Within r2SCAN, IrNiCu₂ in C2/m is found to have a computed band gap Eg of 0.00 eV.
FePt3Ni8 in P2/m (+1.5% biaxial strain in the (100) plane) was studied in PBEsol, where its computed band gap Eg equals 0.00 eV.
Within HSE06+D3(BJ), C₆N₆O₃ in P2₁/c (P = 4 GPa) is found to have a computed band gap Eg of 4.93 eV.
Within HISS+SOC, HfZr5N6 in P-62m is found to have a computed band gap Eg of 0.00 eV.
Within PBEsol+SOC, LaInCu₂Te₄ in P2/m is found to have a computed band gap Eg of 0.00 eV.
La4O3 in I4/mmm (+0.5% biaxial strain in the (001) plane) was studied in HSE06, where its computed band gap Eg equals 0.00 eV.
NaBaLaBr₆ in P3 ((0001) in-plane biaxial strain of +1%) was studied in M08-HX, where its computed band gap Eg equals 7.10 eV.
Ni₃AgCuGa₃ in Pmm2 was studied in PBEsol, where its computed band gap Eg equals 0.00 eV.
Within LDA, CaSnBr₄ in C2/m is found to have a computed band gap Eg of 2.23 eV.
C₄H₅N₃Se in P1̄ was studied in LAK, where its computed band gap Eg equals 3.79 eV.
Within PBEsol, Ti₃Nb₃Ge₄ in Amm2 ((001) in-plane biaxial strain of +2%) is found to have a computed band gap Eg of 0.00 eV.
Be2Cd3SSe4 in Imm2 was studied in HSE06, where its computed band gap Eg equals 2.41 eV.
Within HSE06, Sn3SiC2 in P1 (at 5 GPa) is found to have a computed band gap Eg of 0.00 eV.
Experimentally, unstrained C (phase not stated) has a band gap of 5.48 eV (extrapolated to 0 K). rhombohedral graphite (C) (uniaxial strain ε = +1% along [112̄0]) was studied in rev-vdW-DF2, where its computed band gap Eg equals 0.00 eV.
CrNbO₃ in R3̄ was studied in rMS-RPBEl, where its computed band gap Eg equals 0.00 eV.
Measurements on MgWO4 (P2/c) find a band gap of 4.06 eV (wolframite, monoclinic). wolframite-type MgWO4 in P2/c was studied in HSE06, where its computed band gap Eg equals 4.88 eV.
PbGe4S3Te2 in I4mm was studied in HSE06, where its computed band gap Eg equals 0.30 eV.
ScPd₂Cd in Fm3̄m was studied in r2SCAN, where its computed band gap Eg equals 0.00 eV.
Within GW (G0W0 from r2SCAN), Bi3NbO7 in C2221 is found to have a computed band gap Eg of 2.95 eV.
Within TM, AsSe₂ in C2/m is found to have a computed band gap Eg of 0.66 eV.
Within HSE06+D3, BiAsSe₃ in R3m is found to have a computed band gap Eg of 0.87 eV.
Experiment gives unstrained Mo (Im-3m) a band gap of 0 eV (a metal, no gap). Mo (uniaxial strain ε = -2.4% along [001]) was studied in HSE06, where its computed band gap Eg equals 0.00 eV.
C2I6Se in P21/m (at 3 GPa) was studied in HSE06+D3(BJ), where its computed band gap Eg equals 0.38 eV.
Within BLYP, MgHf₃N₄ in Pm3̄m is found to have a computed band gap Eg of 0.00 eV.
Within BEEF-vdW, Pd7Pb in Fm-3m (at 6 GPa) is found to have a computed band gap Eg of 0.00 eV.
Within HSE06, RbCrS₂ in C2/c (lattice parameters set to RbCrSe₂ values) (remark: doubtful: it relaxed to a cell whose proportions differ from the given one's by over 8%) is found to have a computed band gap Eg of 2.22 eV.
CrGa in Fd3̄m (lattice parameters set to CrAl values) was studied in LDA, where its computed band gap Eg equals 0.00 eV.
ScNbCu₄Ga₂ in P4/mmm was studied in LDA (VWN), where its computed band gap Eg equals 0.00 eV.
Within vdW-DF, stibivanite-2M (Sb₂VO₅) (magnetic moments reversed on every other (001) plane) is found to have a computed band gap Eg of 0.95 eV.
When unstrained SiO2 (amorphous) is measured, the band gap is 8.8 eV (photoconductivity threshold taken as the gap). moganite (SiO₂) in C2/c (uniaxial strain ε = -1.5% along [100]) was studied in DD-r2SCANH, where its computed band gap Eg equals 10.40 eV.
SnMoO₄ in I4₁md was studied in HSE06 (remark: doubtful), where its computed band gap Eg equals 0.54 eV.
CoSn₄ in Ccce (lattice parameters set to AuSn₄ values) was studied in HSE06, where its computed band gap Eg equals 0.00 eV.